Computed values

monoclinic Si$_8$Ta$_2$TiV (space group C2), Ti$_{\mathrm{Si}}$ (q = 0) defect (next to 2 Si, 4 Ta and 2 V), 36-atom supercell, referenced to the pure elements
functional: HSE
remark: doubtful: it includes the strain energy of another functional's geometry
formation energy: -0.2 eV

monoclinic AlInTe$_3$ (space group P2$_1$/c), (010) slab, t$_{film}$ = 12.2 Å
functional: HSE
calculated bandgap energy: 1.6 eV

Ti2Pt2InBi (space group I-42d), (110) surface, 4.4 Å film
functional: HISS
calculated lowest direct bandgap: 0.447 eV

orthorhombic BrF$_2$K$_3$ (space group Immm), Te$_{\mathrm{Br}}$ defect, 1-in-5 replacement
functional: r2SCAN0
calculated max. energy gap near E$_F$: 3.062 eV
calculated E$_{gap}$ (HOMO-LUMO): 2.375 eV
total spin magnetic moment of the cell: 1 μB
largest on-site spin moment: 0.762 μB

Pd2InS3 (space group P-3m1), Sn substituting for In, 1 in 6
functional: rMS-RPBEl
remark: doubtful: it includes the strain energy of another functional's geometry
substitutional energy: 0.3 eV

tetragonal Mg$_4$O$_5$V (space group I4/m)
functional: SevenNet-l3i5 (machine-learned potential)
remark: not the ground state; without LO-TO splitting
highest Γ-point phonon frequency: 494 cm-1

monoclinic Al$_3$Ti (space group C2/m), Zr$_{\mathrm{Ti}}$ defect, 1-in-9 replacement
functional: r²SCAN
substitutional energy: 0.3 eV

HfAuN (space group I4/mmm), (100) surface, 3.9 Å film
functional: GGA-PBEsol
surface formation energy: 1.4 J m-2

orthorhombic O$_2$Sr (space group Cmcm), Ba$_{\mathrm{Sr}}$ defect, 25% Ba doping
functional: HSE
a-axis lattice constant: 5.311 Å
cell length b: 8.299 Å
lattice constant c: 4.985 Å
avg. dopant–NN distance (8 neighbors): 2.649 Å
per-atom volume change ΔV/V$_0$: 5.463 %

hexagonal Co$_2$La (space group P6/mmm), Lu$_{\mathrm{La}}$ defect, 1-in-8 replacement
functional: r²SCAN
remark: doubtful
substitutional energy: -0.2 eV

monoclinic LaO$_4$V (space group P2$_1$/c), Ti$_{\mathrm{La}}$ defect, 1-in-4 replacement
functional: vdW-DF-C09
calculated max. energy gap near E$_F$: 2.858 eV
calculated E$_{gap}$ (HOMO-LUMO): 0.025 eV
lab value: LaO4V (P21/c): optical gap 3.4 eV (roughly, from a Tauc plot that assumes an indirect gap, at room temperature, by diffuse reflectance, on a polycrystal)

Pt4CuGa (space group C2/m), (100) surface, 5.5 Å film
functional: optPBE-vdW
calculated bandgap energy: 0.0 eV

cubic AuCuHfIn (space group F-43m), (110) slab, t$_{film}$ = 4.6 Å
functional: r2SCAN+SOC
work function Φ: 4.2 eV

tetragonal Ir$_2$LaMg$_4$ (space group P4$_2$/mnm), (100) slab, t$_{film}$ = 8.4 Å
functional: HSE
calculated bandgap energy: 0.0 eV

LiO8 (space group P-1), Ca substituting for Li, 1 in 4
functional: rVV10
remark: doubtful: a missing or small moment may come from starting with too little spin, or none
DOS within ~0.4 eV of E$_F$: 0.363 states/eV per atom

Pb4Sn4Se2Te3S3 (space group Pm)
functional: GGA-PBEsol
mean atomic volume: 29 Å3/atom

rhombohedral S$_3$Se$_4$TeZn$_8$ (space group R3m)
functional: B1WC
calculated bandgap energy: 2.0 eV

monoclinic CuO$_4$W (space group P2$_1$/c), (001) slab, t$_{film}$ = 10.5 Å
functional: HSE
remark: not the ground state
EA: 4.9 eV

hexagonal N$_2$SeZr$_2$ (space group P6$_3$/mmc), Ge$_{\mathrm{N}}$ defect, 1-in-16 replacement
functional: r2SCAN+D3(BJ)-ATM
calculated max. energy gap near E$_F$: 0.374 eV
calculated E$_{gap}$ (HOMO-LUMO): 0.000 eV

orthorhombic AuLaSi$_3$Y (space group Fmmm), V$_{\mathrm{Y}}$ (q = 0) defect, supercell size: 24 atoms
functional: r2SCAN+SOC
DOS within ~0.4 eV of E$_F$: 0.357 states/eV per atom

orthorhombic BiInS$_3$ (space group Pnma), As$_{\mathrm{Bi}}$ defect, 1-in-8 replacement
functional: GW (G0W0 from PBE)
calculated max. energy gap near E$_F$: 2.084 eV
calculated E$_{gap}$ (HOMO-LUMO): 2.084 eV
lab value: BiInS3 (Pnma): band gap 1.3 eV (film, 500 nm, optical absorption)

trigonal IrMg$_3$Y$_3$Zn$_2$ (space group P31m), V$_{\mathrm{Zn}}$ (q = 0) defect, supercell size: 27 atoms
functional: r²SCAN
average nearest-neighbor outward relaxation at the defect site: 0.009 Å
largest atomic shift in the host crystal: 0.094 Å

hexagonal Al$_3$AuRh$_2$Zr$_3$ (space group P-62m), (10-10) slab, t$_{film}$ = 12.5 Å
functional: MS-B86bl
remark: doubtful: it includes the strain energy of another functional's geometry
surface formation energy: 2.1 J m-2

triclinic HgS$_2$Sn (space group P-1), (100) slab, t$_{film}$ = 11.2 Å
functional: TM
work function Φ: 5.1 eV